Simulation summary

Crystal & Space group & System & Theory & Result & measured \\
\hline
Cu & Im-3m & - & PET-MAD-S 1.6 (machine-learned potential) & ΔE vs. FCC 34.97 meV atom⁻¹ & - \\
cubic NaLaTi$_{2}$O$_{6}$ & Fm$\bar{3}$m & - & MACE-MPA-0 (machine-learned potential) & Debye temperature Θ$_{D}$ from the average sound velocity 661.7 K & - \\
monoclinic SnZnO$_{2}$ & Pm & at p = 1.5 GPa & r2SCAN & computed energy gap 0.62 eV & - \\
rock-salt BaS & Fm-3m & - & PBE & atomic volume 34.1 A^3/atom & volume 32.58 Å³/atom (diffraction) \\
Ti2MoN3 & P-3m1 & at 20 GPa & SCAN & computed energy gap 0.00 eV & - \\
rhombohedral TiNbN$_{2}$ & R$\bar{3}$m & - & PBE & formation energy from the elements -1.35 eV atom⁻¹ & - \\
PbCdH4 & P4/mmm & - & PBE & density of electronic states g(E) within roughly 0.2 eV on either side of the Fermi level 0.117 states/eV per atom & - \\
HfZrO4 & I-4m2 & - & LDA & formation energy from the elements -3.77 eV atom⁻¹ & - \\
Pb2Ge2C & Cm & - & PBE & formation energy from the elements 0.58 eV atom⁻¹ & - \\
hexagonal MnB$_{2}$ & P6/mmm & biaxial ε$_{∥}$ = +3%, (0001) plane & SevenNet-l3i5 (machine-learned potential) & atomic volume 7.5 A^3/atom & unstrained MnB2 (P6/mmm): volume 7.93 Å³/atom (diffraction) \\
NiAs-type FeTe & - & starting from the P63/mmc structure & PBEsol & computed energy gap 0.00 eV & - \\
monoclinic Hf$_{6}$CN$_{5}$ & C2/m & - & r2SCAN & density of electronic states g(E) within roughly 0.4 eV on either side of the Fermi level 0.242 states/eV per atom & - \\